Calculated properties

B2 CoZr (space group #221) by r2SCAN meta-GGA → bulk modulus 133 GPa [experiment: bulk modulus 140 GPa (polycrystal, 296 K, ultrasonic)]
Li2BaY4Te6 (space group P3m1) by r2SCAN meta-GGA → bulk modulus 47 GPa
Hg3Zn5Se8 (space group Pm) by r2SCAN meta-GGA → bulk modulus 59 GPa
AlBe4Co (space group #216) by r2SCAN meta-GGA → bulk modulus 161 GPa
Ag2Pd3O9 (space group Cmmm) by r2SCAN meta-GGA → bulk modulus 148 GPa
antifluorite K2O by r2SCAN meta-GGA → bulk modulus 33 GPa
orthorhombic InLaO3 by r2SCAN meta-GGA → bulk modulus 159 GPa
Rb3LiBr4 (space group Pmmn) by r2SCAN+rVV10 → bulk modulus 17 GPa
L10 AuCu (space group #123) by r2SCAN+rVV10 → bulk modulus 168 GPa [experiment: AuCu (alloy, Fm-3m): bulk modulus 163 GPa ((C11+2C12)/3 from measured elastic constants)]
CaPbSe2 (space group P4/mmm) by r2SCAN+rVV10 → bulk modulus 54 GPa
Hg2CdS3 (space group C2) by r2SCAN meta-GGA → bulk modulus 26 GPa
Zr2O3 (space group #26) by DFT (PBEsol) → bulk modulus 240 GPa
Sr2Sb2O5 (space group P21/m) by r2SCAN meta-GGA → bulk modulus 49 GPa
ThCu2P2 (space group P-3m1) by r2SCAN+rVV10 → bulk modulus 121 GPa
SnAu3RbSi2Te6 (space group #143) by r2SCAN+rVV10 → bulk modulus 24 GPa
Ba3SrNiO5 (space group P4/nmm) by r2SCAN+U → bulk modulus 85 GPa
Bi2ZnCs (space group #139) by r2SCAN meta-GGA → bulk modulus 24 GPa
PtSe4 (space group #14) by r2SCAN+rVV10 → bulk modulus 38 GPa
CdSb-type ZnAs by r2SCAN meta-GGA → bulk modulus 73 GPa
Nb5C4N (space group #87) by r2SCAN meta-GGA → bulk modulus 306 GPa
LaCaO2 (space group #141) by r2SCAN meta-GGA → bulk modulus 123 GPa
BaNdMgTaO6 (space group P21) by r2SCAN meta-GGA → bulk modulus 139 GPa
In4Zn4Ag4La (space group #140) by r2SCAN meta-GGA → bulk modulus 80 GPa
Hg4Sb2ONF12 (space group #216) by r2SCAN+rVV10 → bulk modulus 69 GPa